- zirconium orthogermanate (ZrGeO4) (I-4m2, tetragonal): GGA-PBEsol birefringence (ne − no) 0.020
- Ba-Ca-Cu compound BaCaCu (P4/nmm, tetragonal): r²SCAN phonon contribution to the basal-plane electrical resistivity at room temperature 43.67 μΩ cm, ρph(300 K) along c 47.86 μΩ cm, EPC constant λ 0.501, electronic MFP λe (T = 300 K) 4.611 nm
- chalcopyrite cadmium silicon diphosphide, +1% uniaxial strain along [100]: N12 (remark: without LO-TO splitting) maximum zone-center phonon frequency (no LO-TO splitting) 487 cm⁻¹
- trimanganese silicide (Mn3Si) (Pm-3m, cubic): HISS (remark: doubtful) lowest zone-centre optic mode frequency (negative when imaginary) 159.4 cm⁻¹
- TaGeSi (C2/m): r²SCAN formation energy per atom -0.2 eV/atom
- cesium zinc bismuth arsenide (CsZn4BiAs2) (P4/mmm, tetragonal), -1% uniaxial strain along [001]: revTPSS density of electronic states g(E) within roughly 0.2 eV on either side of the Fermi level 0.112 states/eV per atom
- cesium thallium chloride (Cs2TlCl3) (Immm, orthorhombic): GGA-PBEsol lowest zone-centre optic mode frequency (negative when imaginary) -49.88 cm⁻¹
- B3 beryllium monosulfide: DSH theoretical minimum direct energy gap 7.486 eV
- SrAsH (P21/m, monoclinic), -1.6% biaxial strain in the (010) plane: PET-OMAD-S (machine-learned potential) mean atomic volume 21 Å³/atom
- Mo-Pd compound MoPd3 (Pmm2, orthorhombic): HSE theoretical electronic band gap 0.0 eV
- sodium thallium selenide (NaTlSe2) (P-6m2, hexagonal): MACE-MPA-0 (machine-learned potential) formation energy per atom -0.6 eV/atom
- HgZnS2 (Pmc21): PET-OMat-S (machine-learned potential) lowest zone-centre optic mode frequency (negative when imaginary) 25.82 cm⁻¹, direction-averaged lattice contribution to the thermal conductivity at room temperature 1.721 W/(m K), lattice thermal conductivity (κxx + κyy + κzz)/3 at room temperature with one isotope per element 1.741 W/(m K)
- Ba-Cu-In-Sn compound BaCuInSn (R3m, rhombohedral), on the lattice of BaPdInSn: SCAN density of electronic states g(E) within roughly 0.2 eV on either side of the Fermi level 0.449 states/eV per atom, avg. Fermi velocity vF 4.009 10⁵ m/s
- titanium nickel nitride (Ti3NiN) (Cmcm, orthorhombic): PET-OMat-S (machine-learned potential) formation energy per atom -1.0 eV/atom
- CdHg2S3 (Imm2): HISS theoretical minimum direct energy gap 1.331 eV
- plattnerite (plumbic oxide), +1.5% uniaxial strain along [100], other dimensions held: SOGGA strain energy 1.062 meV atom⁻¹, uniaxial stress (tension positive) 2.038 GPa
- vanadium carbide (V3C2) (R-3c, rhombohedral): GGA-PBEsol lowest zone-centre optic mode frequency (negative when imaginary) 175.5 cm⁻¹, phonon contribution to the basal-plane electrical resistivity at room temperature 72.98 μΩ cm, ρph(300 K) along c 25.43 μΩ cm, EPC constant λ 0.636, electronic MFP λe (T = 300 K) 2.490 nm
- Mo4As7P (P3m1, trigonal): DFT-LDA (remark: doubtful: it includes the strain energy of another functional's geometry) energy of mixing ΔE_mix (reference states: MoAs2 and MoP2, both in space group P-6m2) 6.602 meV atom⁻¹
- hafnium lead oxide (HfPbO4) (P-421m, tetragonal): DFT-LDA theoretical electronic band gap 0.8 eV
- Ba-Ca-Zn compound BaCa2Zn (P4/mmm, tetragonal): DFT-LDA mean atomic volume 31 Å³/atom
- Ir-Rh-Pt compound IrRh2Pt (I-4m2, tetragonal): DFT-LDA density of electronic states g(E) within roughly 0.2 eV on either side of the Fermi level 1.335 states/eV per atom, avg. Fermi velocity vF 4.127 10⁵ m/s
- TaNb3AsBi3 (Pmm2, orthorhombic), +2.4% uniaxial strain along [010]: MACE-MPA-0 (machine-learned potential) lowest zone-centre optic mode frequency (negative when imaginary) 28.73 cm⁻¹
- BaIBr (Pnma): r²SCAN static dielectric constant ε0 9; vs experiment: static permittivity = 9.93 (orthorhombic, capacitance measurement)
- titanium nitride (Ti3N2) (R-3c, rhombohedral): r²SCAN bulk resistivity at room temperature 44 μΩ cm
- Sr-Ag-Zn-Hg compound Sr2Ag8ZnHg (P-6m2, hexagonal): GGA-PBEsol mean atomic volume 21 Å³/atom
- Ni-Cu-Sn compound NiCu2Sn4 (C2/m, monoclinic), +2% uniaxial strain along [001], other dimensions held: GGA-PBEsol lowest zone-centre optic mode frequency (negative when imaginary) 71.06 cm⁻¹
- CaN2Cl2 (C2/m, monoclinic), +2.4% biaxial strain in the (001) plane: vdW-DF3-opt2 strain energy 2.889 meV atom⁻¹, average of the two in-plane principal stresses (tension taken as positive) 0.798 GPa
- AlB3P4 (Cm, monoclinic), -0.8% biaxial strain in the (010) plane: AM05 mean atomic volume 14 Å³/atom
- B19 TiAu martensite, -1% biaxial strain in the (100) plane: GGA-PBEsol lowest zone-centre optic mode frequency (negative when imaginary) 78.41 cm⁻¹
- Sc-Sn compound ScSn (Cmcm, orthorhombic): GGA-PBEsol density of electronic states g(E) within roughly 0.2 eV on either side of the Fermi level 0.590 states/eV per atom, avg. Fermi velocity vF 4.262 10⁵ m/s
- titanium nickel germanide (TiNiGe) (Pnma, orthorhombic), +0.75% biaxial strain in the (001) plane: AM05 strain energy 1.385 meV atom⁻¹, average of the two in-plane principal stresses (tension taken as positive) 2.215 GPa
- ZrS2 (P63mc): PET-OMat-S+D3(BJ) (machine-learned potential) mean atomic volume 22 Å³/atom